First-principles data

Zn2Ge2P3As (space group No. 5) | SevenNet-l3i5+D3(BJ) (machine-learned potential) | mean atomic volume 20.4 Å³ per atom
TiNiGe (space group No. 62) | DFT (r2SCAN) | mean atomic volume 13.7 Å³ per atom
Ag2HPS4 (space group No. 1) | DFT-PBEsol | mean atomic volume 18.8 Å³ per atom
ZrTe2 (space group C2/m) | DFT-PBEsol | mean atomic volume 25.7 Å³ per atom
Pd5AgSn3 (space group No. 193) | MACE-MPA-0 (machine-learned potential) | mean atomic volume 17.7 Å³ per atom
VZn3Pt5 (space group No. 44) | MACE-MPA-0 (machine-learned potential) | mean atomic volume 14.8 Å³ per atom
Co4CuAgSn8 (space group No. 12) | MACE-MPA-0 (machine-learned potential) | mean atomic volume 19.5 Å³ per atom
SrNiTeO6 (space group No. 149) | r2SCAN+rVV10 | mean atomic volume 13.0 Å³ per atom
HfTiSnS6 (space group No. 8) | PET-OMat-S+D3(BJ) (machine-learned potential) | mean atomic volume 20.9 Å³ per atom
Mg2Y4MnCrB2 (space group I4/mmm) | DFT (r2SCAN) | mean atomic volume 22.2 Å³ per atom
Nb2MnFe2Al (space group No. 63) | PET-OMat-S (machine-learned potential) | mean atomic volume 13.8 Å³ per atom
In2Ga2AlAs5 (space group No. 119) | DFT-PBEsol | mean atomic volume 24.8 Å³ per atom
KHBr2 (space group No. 140) | DFT-PBEsol | mean atomic volume 27.1 Å³ per atom
ScRuSi (space group No. 189) | DFT (r2SCAN) | mean atomic volume 15.4 Å³ per atom
Hf2SnS2Se4 (space group No. 8) | rev-vdW-DF2 | mean atomic volume 24.3 Å³ per atom
Nb4CuNiAl6 (space group No. 10) | DFT-PBEsol | mean atomic volume 14.8 Å³ per atom
NaBeP (space group No. 194) | SOGGA | mean atomic volume 16.7 Å³ per atom
Ba3SrBi4O10 (space group Pmc21) | MACE-MPA-0 (machine-learned potential) | mean atomic volume 22.5 Å³ per atom
Zr2TiRe8Al (space group No. 156) | DFT-PBEsol | mean atomic volume 16.4 Å³ per atom
Y3Ag2Al (space group C2/m) | DFT-PBEsol | mean atomic volume 23.1 Å³ per atom
V5Mo4Rh (space group P4/mmm) | MACE-MPA-0 (machine-learned potential) | mean atomic volume 14.4 Å³ per atom
Ga4SbP3 (space group No. 186) | BEEF-vdW | mean atomic volume 23.1 Å³ per atom
Hf3O (space group No. 167) | DFT-PBEsol | mean atomic volume 16.7 Å³ per atom
tin(IV) selenide (space group No. 12) | r2SCAN+D3(BJ) | mean atomic volume 26.3 Å³ per atom [lab value: SnSe2 (P-3m1): volume = 25.73 Å³/atom (diffraction)]
ZrCrTa2C4 (space group C2/m) | DFT-PBEsol (remark: doubtful: it relaxed to a cell whose proportions differ from the given one's by over 8%) | mean atomic volume 10.9 Å³ per atom
ZrRuRh2 (space group P4/mmm) | DFT (r2SCAN) | mean atomic volume 15.2 Å³ per atom
CsK2Cl3 (space group Immm) | DFT-PBEsol | mean atomic volume 34.2 Å³ per atom
Hf4CuZn3 (space group No. 123) | PET-OMAD-S (machine-learned potential) | mean atomic volume 17.1 Å³ per atom
YNiCuSi2 (space group No. 119) | PET-OMat-S (machine-learned potential) | mean atomic volume 15.3 Å³ per atom
Ti2TaSiGe5 (space group No. 5) | DFT-PBEsol | mean atomic volume 15.3 Å³ per atom
B5PAs3Sb (space group No. 160) | DFT-PBEsol | mean atomic volume 14.0 Å³ per atom
cadmium cyanamide (space group No. 12) | PET-OMat-S (machine-learned potential) | mean atomic volume 13.7 Å³ per atom [lab value: CdCN2 (R-3m): volume = 13.10 Å³/atom (diffraction)]